Computed values

| compound | symmetry | system | method | remark | result | measured |
|---|---|---|---|---|---|---|
| B2Nb3(101) slab | P4/mbm | film 5.8 angstroms in thickness | HSE06 | - | calculated band gap 0.00 eV | bulk B2Nb3 (P4/mbm): band gap = 0 eV (metallic, no gap) |
| CdHg3Te5Zn | R3m | Se replacing Te (site 4 of 5), substitution level 1/20 | r2SCAN | - | calculated gap between filled and empty levels 0.000 eV | - |
| Ga2La5Ru3 | I213 | In replacing Ga, substitution level 1/8 | HSE06 | - | calculated gap between filled and empty levels 0.000 eV | - |
| InMg7 | Fm-3m | - | HSE06 | doubtful | density of states within about 0.4 eV of the Fermi level 0.360 states/eV per atom | - |
| AlC2Ta2Zr | P63/mmc | Hf replacing Zr, substitution level 1/8 | r2SCAN | - | lattice constant a 3.162 Å; lattice constant c 19.26 Å; mean distance from the doped site to its 6 nearest neighbours 2.315 Å; change in volume per atom -0.202 % | - |
| CaGeO3 wollastonite | P-1 | Cd substituting for Ge (site 2 of 3), 1 in 6 | HSE06 | doubtful | calculated widest gap near the Fermi level 2.102 eV | - |
| Hf5Ru6Sn | Immm | (001) surface, 13.6 Å film | r2SCAN | - | work function 4.45 eV | - |
| Rb2Li4Ac2Bi3Sb | Cm | - | r2SCAN | - | hole mass (harmonic mean over directions) 0.255 m_e; shear modulus (Hill average) 19.04 GPa; Young's modulus (Hill average) 45.02 GPa; energy of mixing from RbLi2AcBi2 and RbLi2AcSb2 in the P-3m1 structure 0.659 meV/atom; Poisson's ratio (Hill average) 0.182; longitudinal speed of sound in a polycrystal 2.906 km/s | - |
| MoS5TeW2 | P3m1 | P replacing S (site 2 of 5), substitution level 1/20 | SevenNet-l3i5+D3(BJ) (machine-learned potential) | - | substitution energy 1.05 eV | - |
| BK2NaP2 | C2/m | - | PBEsol | - | volume 26.3 Å³ per atom | volume = 27.16 Å³/atom (diffraction) |
| NbReS2Te2(110) slab | Imm2 | film 15.3 angstroms in thickness | optPBE-vdW | - | work function 4.88 eV | - |
| Cl6KNa2Y | R-3 | - | PBEsol | - | elastic Debye temperature 209.3 K | - |
| ZrTiN | C2/m | (001) surface, 19.7 Å film | PET-OMat-S (machine-learned potential) | - | surface energy 1.63 J/m² | - |
| thallium hexafluorogermanate(11-20) slab | P-3m1 | film 8.7 angstroms in thickness | LDA | - | electron affinity 3.27 eV | - |
| LaMgSn | P31m | neutral Sn vacancy (next to 3 La and 6 Mg), supercell of 27 atoms | r2SCAN | - | density of states within about 0.4 eV of the Fermi level 0.710 states/eV per atom | - |
| AlPSSi | - | neutral Si on the Al site in a sheet, supercell of 48 atoms | HSE06 | doubtful | ionization potential 4.35 eV | - |